Computed values

compound	symmetry	method	formation energy [eV per atom]	expt.
tetragonal magnesium cobalt hydride (Mg2CoH5)	P4/nmm	PBE	-0.3	formation enthalpy -215 kJ/mol
tetragonal barium aluminum silicide (BaAl2Si2)	I4/mmm	PBEsol	-0.3	-
hexagonal Ta3N2S2	P6_3/mmc	r²SCAN+rVV10	-1.2	-
tetragonal intermetallic CrCu2ZnGa2	P4/mmm	r2SCAN	-0.1	-
cubic potassium cobalt chloride (K2CoCl6)	Fm-3m	r²SCAN+U+rVV10	-1.3	-
monoclinic manganese chloride (MnCl3)	C2/c	r²SCAN+U+rVV10	-1.2	-
orthorhombic lanthanum rhodium tin germanide (La2Rh2Sn3Ge)	Amm2	r2SCAN	-0.9	-
tetragonal MgGeP2	P-4m2	HSE06	-0.3	-
orthorhombic zinc manganese selenide (ZnMnSe2)	Pmc2_1	r²SCAN+rVV10	-0.9	-
trigonal silver lutetium oxide (Ag5Lu2O6)	P-31m	r2SCAN	-1.5	-
orthorhombic potassium sulfide (K2S3)	Cmc2_1	r2SCAN	-1.0	formation enthalpy -467 kJ/mol (at 298 K, from a table of recommended values)
Gd3NCl6	C2/m	r²SCAN+rVV10	-2.5	-
orthorhombic ordered Cs1.5Rb0.5Se	Pmc2_1	r²SCAN+rVV10	-1.3	-
orthorhombic ordered Rb0.2K0.8Cl	Pmmn	r²SCAN+rVV10	-2.2	-
orthorhombic Cs2VO2(AsO4)	Pmc2_1	LDA	-2.2	-
rhombohedral PCl5	R3m	r²SCAN+D4	-0.8	PCl5 (P4/n): formation enthalpy -443.5 kJ/mol, or -0.7661 eV/atom (298 K)
orthorhombic intermetallic Y2In	Pnma	PBE	-0.4	-
orthorhombic cesium bismuth fluoride (CsBiF6)	Cmcm	PBE	-2.2	-
trigonal GeB2O3F2	P31m	r²SCAN+D4	-2.5	-
monoclinic La3BN2(CN2)3	P2/m	r2SCAN	-1.0	-
monoclinic LiBO2	C2/c	r²SCAN+rVV10	-2.6	LiBO2 (P21/c): formation enthalpy -1032.2 kJ/mol (298.15 K)
triclinic Cs10Cu9Br6Cl14	P-1	r2SCAN	-1.4	-
trigonal magnesium aluminum silicide (MgAl2Si2)	P-3m1	r2SCAN	0.0	-
hexagonal sodium copper telluride (NaCu4Te3)	P-6m2	r2SCAN	-0.3	-